DFT results

Be$_2$Pt (space group Fddd) by r2SCAN → V/N 10.4 Å^3/atom
tricobalt phosphide (space group I-4) by r2SCAN → V/N 10.6 Å^3/atom
ordered CdSe$_{0.2}$S$_{0.8}$ (space group R3m) by r2SCAN → V/N 26.0 Å^3/atom
W$_2$Ba$_2$N$_5$ (space group C2/m) by r2SCAN+rVV10 → V/N 16.6 Å^3/atom
Ti3MoN4 (space group Pm-3m) by HSE06 → V/N 9.5 Å^3/atom
LaNb7O19 (space group P321) by r2SCAN+rVV10 → V/N 12.5 Å^3/atom; vs experimental value: volume 12.58 Å³/atom (diffraction)
Rh$_7$Ho$_4$Ge$_6$ (space group Im-3m) by r2SCAN → V/N 16.9 Å^3/atom
Sn$_2$Ba$_3$N$_2$ (space group P2$_1$/m) by r2SCAN → V/N 29.2 Å^3/atom
Hf$_7$Ba$_2$O$_{16}$ (space group R-3) by PBE0 → V/N 12.9 Å^3/atom
Sr4Cu3Si (space group P-6m2) by r2SCAN+rVV10 → V/N 30.9 Å^3/atom
Rh$_4$TaSc$_3$ (space group Im-3m) by r2SCAN → V/N 16.4 Å^3/atom
In$_5$RhZr (space group P4/mmm) by r2SCAN → V/N 21.7 Å^3/atom
Heusler AlPd$_2$Sc by r2SCAN → V/N 16.1 Å^3/atom
Pd$_7$La$_3$Ge$_4$ (space group C2/m) by r2SCAN → V/N 19.2 Å^3/atom
SnErLi (space group P6$_3$mc) by r2SCAN → V/N 22.5 Å^3/atom
Ni$_2$SbTe (space group P-6m2) by r2SCAN → V/N 17.7 Å^3/atom
Sr$_2$SbCl (space group R-3m) by r2SCAN → V/N 34.8 Å^3/atom
TiSc (space group P-6m2) by r2SCAN → V/N 20.9 Å^3/atom
Ta$_2$KTe$_4$ (space group C2/m) by vdW-DF3-opt2 → V/N 29.3 Å^3/atom
monoclinic lutetium oxide fluoride by r2SCAN → V/N 13.3 Å^3/atom
ScB$_3$O$_6$ (space group Ibam) by r2SCAN → V/N 8.9 Å^3/atom
Al2CS (space group P-3m1) by r2SCAN → V/N 15.9 Å^3/atom
MgNa$_6$Cl$_8$ Suzuki phase by HSE06 → V/N 23.7 Å^3/atom
α-praseodymium metaborate by r2SCAN+rVV10 → V/N 10.2 Å^3/atom; vs experimental value: volume 10.23 Å³/atom (diffraction)